How well do first-principles methods describe Ba2AlSbS5 (Pnma)?

Band gap
- experiment: 2.57 eV (powder, 295 K, diffuse reflectance)
- calculated, r²SCAN+rVV10: 2.78 eV
- calculated, HSE: 3.30 eV
- calculated, DD-r²SCANH with spin-orbit coupling: 3.80 eV
- calculated, HSEsol: 3.17 eV
- calculated, GLLB-SC: 4.16 eV